First-principles data

Task: estimate the MACE-MPA-0 (machine-learned potential) result for Ga$_{3}$NiCo$_{2}$ in P4/mmm (remark: doubtful: it relaxed to a cell whose proportions differ from the given one's by over 8%).
Answer: stiffness matrix element C44 92.81 GPa, VRH Poisson's ratio 0.338, longitudinal wave velocity of the polycrystalline aggregate 5.318 km s⁻¹, v$_{t}$ (polycrystal) 2.633 km s⁻¹ and Debye temperature from elastic constants 383.1 K

Q: What does MACE-MPA-0 (machine-learned potential) give for Au2CdGeTe4 in Amm2 (remark: without LO-TO splitting)?
A: The highest Γ-point phonon frequency is 152 cm⁻¹.

Q: What does PET-OMat-S (machine-learned potential) give for cubic GeTe in Fm-3m (at 2 GPa)?
A: The volume per atom is 26.0 Å3/atom.
Experimentally, GeTe (Fm-3m) at ambient pressure has a volume of 27.16 Å³/atom (diffraction).

Q: What does r2SCAN meta-GGA give for In$_{3}$LuC$_{3}$ in P6$_{3}$/mmc?
A: The frequency of the lowest Γ-point optical mode (negative values denote imaginary frequencies) is 41.51 cm⁻¹.

Q: What does r2SCAN meta-GGA give for AlB2-type MoB$_{2}$ (under biaxial strain of +1.5% in the (11$\bar{2}$0) plane)?
A: The lattice parameter along the a axis is 3.045 Å, the c lattice constant is 3.374 Å, the ρ is 7.292 g/cc, the avg. NN distance r$_{NN}$ is 1.967 Å, the minimum distance from Mo to its nearest neighbors is 2.421 Å and the largest Mo–ligand distance in the first coordination shell is 2.446 Å.
In experiments on unstrained MoB2 (P6/mmm), a = 3.039, c = 3.055 Å (diffraction). In experiments on unstrained MoB2 (hexagonal, P6/mmm), the density is 7.8 g/cm³.

Q: What does r2SCAN meta-GGA give for Na$_{2}$SiSe$_{3}$ in Cmc2$_{1}$?
A: The hole conductivity effective mass (directional harmonic mean) is 1.051 m_e.

Q: What does PET-OMat-S (machine-learned potential) give for Ba6ScPbO2 in P4/mmm (P4/mmm order with 67% unlike pairs)?
A: The volume per atom is 35.1 Å3/atom.

Q: What does DD-RSH-CAM give for PbGeSeO6 in P312 (on the lattice of PbGeTeO6)?
A: The calculated min. direct gap is 4.005 eV.

Task: estimate the DFT (PBEsol) result for TaMoCo4Al2 in P4/mmm (+1.5% biaxial strain in the (001) plane, other dimensions held) (remark: doubtful).
Answer: energy difference ΔE with respect to the unstrained lattice 7.673 meV/atom

Q: What does MACE-MPA-0 (machine-learned potential) give for Bi$_{2}$Ba$_{5}$OSe in P4/mmm?
A: The modulus of rigidity (Hill average) is 17.32 GPa, the polycrystalline Young's modulus (Hill) is 43.50 GPa, the stiffness matrix element C11 is 56.45 GPa, the stiffness matrix element C12 is 17.73 GPa, the stiffness matrix element C13 is 16.02 GPa and the stiffness matrix element C33 is 55.16 GPa.

Q: What does LDA (VWN) give for Ni$_{7}$W in Fm$\bar{3}$m (+2.4% uniaxial strain parallel to [111]) (remark: doubtful)?
A: The magnetization M is 0.00 μB per atom.

Task: estimate the DFT (PBEsol) result for ordered AlAs$_{0.375}$Sb$_{0.625}$ in R3m.
Answer: hole conductivity effective mass (directional harmonic mean) 0.214 m_e

Task: estimate the DFT (PBEsol) result for AlNi$_{4}$Zr$_{5}$ in P4/m (+1.6% uniaxial strain parallel to [110]).
Answer: volume per atom 16.6 Å3/atom

Q: What does r2SCAN meta-GGA give for AlFeO$_{4}$ in P2$_{1}$/c (remark: not the ground state)?
A: The volume per atom is 9.0 Å3/atom.

Q: What does PET-OMat-S (machine-learned potential) give for PtSnSe$_{4}$ in Imma?
A: The volume per atom is 26.4 Å3/atom.

Task: estimate the r2SCAN meta-GGA result for Zr$_{8}$C$_{4}$O in P$\bar{4}$m2 (under biaxial strain of +0.5% in the (001) plane).
Answer: out-of-plane strain ε$_{⊥}$ for the (001) orientation -0.334 %